First-principles data

LaZrSbO6 in P312 by G0W0@r²SCAN => computed G₀W₀ gap 5.74 eV
alpha-LiGaO2 in R-3m by G0W0@r²SCAN => computed G₀W₀ gap 7.01 eV [experiment: LiGaO2 (Pna21): band gap 5.6 eV (powder, optical band gap)]
high-temperature BaGeO3 by G0W0@r²SCAN => computed G₀W₀ gap 6.46 eV
strontianite (SrCO3) in Pnma by G0W0@r²SCAN => computed G₀W₀ gap 8.20 eV
SrTa4O11 in P6322 by G0W0@r²SCAN => computed G₀W₀ gap 5.46 eV
Ca2ZrO4 in Pbam by G0W0@r²SCAN => computed G₀W₀ gap 6.24 eV
Na2Zn2Si2O7 in Ama2 by G0W0@r²SCAN => computed G₀W₀ gap 6.69 eV
NaY(SO4)2 in C2/m by G0W0@r²SCAN => computed G₀W₀ gap 9.03 eV
CdGa2Se2 in R-3m by G0W0@r²SCAN => computed G₀W₀ gap 1.00 eV
Sc2Zr3O9 in C2/m by G0W0@r²SCAN => computed G₀W₀ gap 4.07 eV
CaO3 in Aea2 by G0W0@r²SCAN => computed G₀W₀ gap 6.03 eV
cubic double perovskite Ba2YBiO6 by G0W0@r²SCAN => computed G₀W₀ gap 4.39 eV